First-principles data

formula; symmetry; method; result; lab value
tetragonal ZrTiAg4; P4/mmm, No. 123; DFT-r2SCAN; "mean Bader basin volume (Zr) 15.5 Å³; mean Bader basin volume (Ti) 11.8 Å³; mean Bader basin volume (Ag) 20.2 Å³"; -
ScCrO3; P213; DFT-HSE06; sizes of the largest moments within atomic spheres (Cr) 2.46 μB; ScCrO3 (Pnma): ordered moment = 2.7 μB (for Cr, 1.5 K, neutron powder diffraction)
orthorhombic YMo2F11; Ibam, No. 72; r²SCAN+U; "Neel temperature 17 K; mean field temperature 48 K; Curie Weiss temperature -54 K; magnon bandwidth 12 meV; fastest magnon speed 4.6 km/s; slowest magnon speed 1.1 km/s"; -
rhombohedral NaUSb2S6; R3, No. 146; DFT-HSE06; computed least direct gap 2.10 eV; -
tetragonal Ca5Ge3H; I4/mcm, No. 140; DFT-r2SCAN; "elastic constant (C11) 93.9 GPa; elastic constant (C12) 19.1 GPa; elastic constant (C13) 29.8 GPa; elastic constant (C33) 67.7 GPa; elastic constant (C44) 37.3 GPa; elastic constant (C66) 35.9 GPa"; -
monoclinic C8H16Br2S2Se; C2/c, No. 15; r²SCAN+rVV10 shifted to the HSE06 gap; "refractive index at long wavelengths 2.01; electronic permittivity 4.06; refractive index at 589 nm 2.13; birefringence at long wavelengths 0.381; birefringence at 589 nm 0.501; Abbe number 11"; -
tetragonal Cs2RhBr2Cl4; I4/mmm, No. 139; DFT-r2SCAN; mean spins with what they induce (Rh) 1 μB; -
rhombohedral CrF3·9H2O; R3, No. 146; r²SCAN+U+rVV10; volume 8.6 Å³ per atom; -